Pt5PdS12 (C2/m), +0.8% uniaxial strain along [100] / HSE06+D3(BJ) / calculated minimum direct band gap 1.335 eV / hole effective mass mh* harmonically averaged over directions 1.222 m0
BaCaGeS4 (P21/m), -1% uniaxial strain along [100] / evGW0@PBEsol / calculated minimum direct band gap 4.318 eV
CsPo (Pbam), +3% biaxial strain in the (001) plane / PBEsol / calculated minimum direct band gap 0.677 eV
ZnSe (P63mc) / LC-ωPBE / calculated minimum direct band gap 6.896 eV; vs expt.: ZnSe (F-43m): band gap = 2.58 eV (298 K, direct)
rhombohedral Al4C3, +3.38% shear strain between [0001] and [11-20] / r2SCAN+rVV10 / calculated minimum direct band gap 2.316 eV
TlSe-type InGaSe2 (I4/mcm), +2.4% uniaxial strain along [110] / HSE06 / calculated minimum direct band gap 0.381 eV / strain energy Es 1.459 meV atom⁻¹ / uniaxial normal stress (compression negative) 0.733 GPa
alpha-CO (P213), at 1.5 GPa / DD-RSH-CAM / calculated minimum direct band gap 11.87 eV
C4H5IN2O (P-1), -4.5% biaxial strain in the (010) plane, other dimensions held / rVV10 / calculated minimum direct band gap 3.291 eV
C18H10Cl2O2S2 (P-1) / r2SCAN+D4 / calculated minimum direct band gap 1.440 eV; vs expt.: optical gap = 2.08 eV (295 K, optical spectroscopy)
tetragonal CsAuBr3 perovskite (I4/mmm), -2.4% biaxial strain in the (001) plane, other dimensions held / HSE06@PBE / calculated minimum direct band gap 0.780 eV; vs expt.: unstrained CsAuBr3 (I4/mmm): band gap = 1.6 eV (optical measurement)
Sr2InBiO2Te3 (Cm) / mTASK / calculated minimum direct band gap 1.419 eV
HfPt2Se4Te2 (Cm) / r2SCAN+D3(BJ) (remark: doubtful: the gap is so narrow that the bands may be crossed or inverted) / calculated minimum direct band gap 0.443 eV
Sn3GeO8 (Pmmm) / HSE06@PBE / calculated minimum direct band gap 2.610 eV
Si2C3 (C2/m) / PBEsol / calculated minimum direct band gap 1.286 eV
BeHg3SeTe3 (Amm2) / HSE06 / calculated minimum direct band gap 0.536 eV / hole effective mass mh* harmonically averaged over directions 0.116 m0
SrGeF (R-3m), +2.25% shear strain between [1-100] and [11-20] / HSE06 / calculated minimum direct band gap 1.097 eV / strain energy Es 1.236 meV atom⁻¹ / stress in shear 0.840 GPa